Simulation summary

When sodium gold cobalt oxide (Na2AuCoO4) (space group No. 6) is calculated with vdW-DF-C09, the largest spin moment on one atom is 1.503 μB. We ran HSE on Y2Ru2O7 (space group Fd-3m) (-1.5% uniaxial strain along [001], other dimensions held) (remark: doubtful: the cells may be in different spin or electronic states, so their differences needn't come from the stated change) and found that its largest spin moment on one atom is 0.064 μB. Experimentally, unstrained Y2Ru2O7 (cubic pyrochlore, Fd-3m) has an ordered moment of 1.36 μB (for Ru, neutron powder diffraction). We ran HSE on Na3MnO4 (space group I-42m) and found that its largest spin moment on one atom is 1.814 μB. We ran GGA-PBEsol on V2OF5 (space group C2) (-3.6% biaxial strain in the (001) plane, other dimensions held) (remark: doubtful: differences from other cells or methods may come from unequal k-meshes, smearings or other settings) and found that its largest spin moment on one atom is 1.090 μB.